Computed values

wurtzite CdTe (P63mc), +4.5% shear strain between [0001] and [11-20]
functional: HSE06
calculated smallest direct gap: 1.474 eV
hole mass (harmonic mean over directions): 0.277 m_e
energy relative to the unstrained cell: 2.720 meV/atom
shear stress: 0.544 GPa
measured: CdTe (P63mc): band gap 1.47 eV (film, UV-Vis absorption); unstrained CdTe (zincblende, F-43m): hole mass 0.75 m_e (300 K)

C₃H₃BrN₂O₃ (P2₁/m, no. 11)
functional: SCAN+rVV10
calculated smallest direct gap: 3.405 eV

PtSSe (P6₃mc, no. 186)
functional: HSE06
calculated smallest direct gap: 1.587 eV
hole mass (harmonic mean over directions): 0.886 m_e

K2CdTiO4 (I-4), +3.38% shear strain between [001] and [110]
functional: r²SCAN+D3(BJ)-ATM
calculated smallest direct gap: 3.998 eV

tetrafluoromethane phase II, at 1.5 GPa
functional: DD-PBE0
calculated smallest direct gap: 17.32 eV

Ga₄BP₅ (R3m, no. 160), at 9 GPa
functional: r²SCAN+D3(BJ)
calculated smallest direct gap: 1.112 eV

wolframite-type MgWO4 (P2/c)
functional: PBE0@PBE
calculated smallest direct gap: 5.921 eV
measured: band gap 4.06 eV (wolframite, monoclinic)

AlTe (C2/m)
functional: rev-vdW-DF2
calculated smallest direct gap: 1.600 eV

InSbF₆ (C2/m, no. 12), +3% uniaxial strain along [100]
functional: HSE06
calculated smallest direct gap: 4.757 eV
hole mass (harmonic mean over directions): 0.976 m_e
energy relative to the unstrained cell: -0.017 meV/atom
uniaxial stress, positive in tension: 0.784 GPa

BaCa3Ge4O12 (Pm), -3.6% biaxial strain in the (100) plane
functional: r2SCAN
calculated smallest direct gap: 2.268 eV

MgCd₃Zn₂Se₆ (P3m1, no. 156)
functional: DSH
calculated smallest direct gap: 2.260 eV

CaK₂Se₂ (P3̄m1, no. 164), +0.8% biaxial strain in the (10-10) plane
functional: r2SCAN
calculated smallest direct gap: 2.653 eV